Simulation summary

| compound | symmetry | case | theory | remark | result | experiment |
|---|---|---|---|---|---|---|
| In2PN | P-4m2 | - | PBEsol | - | energy of formation 0.03 eV/atom | - |
| K2BiAsSnS6 | P3 | - | PBEsol | - | calculated band gap 1.10 eV | - |
| cubic diamond (C) | - | - | r2SCAN | - | calculated band gap 4.37 eV | band gap = 5.5 eV (diamond) |
| VTlC₂ | R3m, rhombohedral | - | PBE | - | density 7.831 g/cm³; mean distance to the nearest neighbour 1.980 Å; lattice constant a 3.477 Å; lattice constant c 16.97 Å; mean distance from the Tl site to its 4 nearest neighbours 2.308 Å | - |
| tetragonal ordered Hf$_{0.5}$Zr$_{0.5}$O$_{2}$ | I$\bar{4}$m2 | - | r2SCAN | - | volume 14.2 Å³/atom | - |
| Sc3AlN4 | Pmmm | - | MACE-MPA-0 (machine-learned potential) | - | lowest optical phonon at the zone centre (negative if imaginary) -63.18 cm⁻¹ | - |
| CsCl-type CsBr | Pm$\bar{3}$m | under biaxial strain of -2.4% in the (110) plane | PET-OMAD-S (machine-learned potential) | - | volume 36.9 Å³/atom | - |
| rhombohedral In$_{2}$GaAlSb$_{4}$ | R3m | - | PBE+D3(BJ) | - | shear modulus (Hill average) 23.50 GPa; Young's modulus (Hill average) 60.17 GPa; elastic constant C11 80.31 GPa; elastic constant C12 30.34 GPa; elastic constant C13 25.02 GPa; elastic constant C33 89.13 GPa | - |
| rhombohedral YGaO$_{3}$ | R$\bar{3}$c | constrained to the YAlO$_{3}$ lattice | WC | doubtful | hole mass (harmonic mean over directions) 1.530 m_e | - |
| tetragonal Zr$_{2}$NTe | P4/mmm | - | optB86b-vdW | - | density of states within about 0.2 eV of the Fermi level 0.751 states/eV per atom; mean Fermi velocity 5.779 10⁵ m/s | - |
| CuAu-ordered AlGaN2 | P-4m2 | - | PBE0 | - | calculated band gap 4.68 eV | - |
| monoclinic CoPdSi$_{2}$ | P2$_{1}$ | under biaxial strain of +1% in the (001) plane | PBE | - | volume 12.7 Å³/atom | - |
| orthorhombic NaLaHf$_{2}$Te$_{6}$ | Amm2 | - | MACE-MPA-0 (machine-learned potential) | - | volume 36.0 Å³/atom | - |
| tetragonal Sr$_{2}$ZrTiO$_{6}$ | P4/mmm | - | TPSS | - | volume 13.3 Å³/atom | - |
| tetragonal InBN$_{2}$ | P$\bar{4}$m2 | +1.5% [110] uniaxial strain, lateral dimensions fixed | HSE06@PBE | - | calculated band gap 1.72 eV | - |
| orthorhombic La$_{2}$NiO$_{4}$ | Fmmm | [001], [110] shear strain component = +2.25% | MACE-MPA-0 (machine-learned potential) | doubtful: the cells may differ in a second way, such as a distortion that only some of them made, so their differences needn't come from the stated change | energy relative to the unstrained cell -4.019 meV/atom | - |
| hexagonal YAlN$_{2}$ | P$\bar{6}$m2 | - | PBE | - | mean electron mass 0.11 m_e | - |
| wurtzite GaN | P63mc | -0.75% biaxial strain in the (0001) plane | PBE | without LO-TO splitting | top optical phonon 663 cm-1 | unstrained GaN (P63mc): highest zone-centre phonon = 692 cm⁻¹ (300 K, inelastic x-ray scattering) |
| trigonal PbZnSSe | P3m1 | - | PBE+U | - | hole mass (harmonic mean over directions) 0.565 m_e | - |
| cubic WTaFe$_{2}$ | Fm$\bar{3}$m | - | SevenNet-l3i5 (machine-learned potential) | - | energy of formation -0.16 eV/atom | - |
| rhombohedral MgI$_{2}$ | R$\bar{3}$m | - | HSE06@PBE | - | calculated band gap 4.18 eV | - |
| orthorhombic Co$_{2}$NiCu | Imm2 | - | MACE-MPA-0 (machine-learned potential) | - | energy of formation 0.09 eV/atom | - |
| rhombohedral ordered MgS$_{0.8}$Se$_{0.2}$ | R3m | - | PBE | - | density 2.295 g/cm³; mean distance to the nearest neighbour 2.475 Å; lattice constant a 4.072 Å; lattice constant c 49.68 Å; mean distance from the Mg site to its 4 nearest neighbours 2.491 Å | - |
| orthorhombic TaSi | Cmmm | - | r2SCAN+rVV10 | - | volume 15.5 Å³/atom | - |